DFT results

As measured, SiC (P63mc) has a volume of 10.36 Å³/atom (6-layer polytype, diffraction).
Task: estimate the MACE-MPA-0 (machine-learned potential) result for 6H-silicon carbide (P6_3mc).
Answer: mean atomic volume 10.6 Å^3/atom

Task: estimate the SevenNet-0 (machine-learned potential) result for Cd2GeSiO6 (R3).
Answer: mean atomic volume 11.3 Å^3/atom

Task: estimate the PBEsol result for TiTaSiGe (Pmm2).
Answer: mean atomic volume 15.5 Å^3/atom

Task: estimate the SevenNet-l3i5 (machine-learned potential) result for ErCsSe4 (P4/nbm) (ε_[001] = -0.8%, uniaxial) (remark: not the ground state).
Answer: mean atomic volume 30.0 Å^3/atom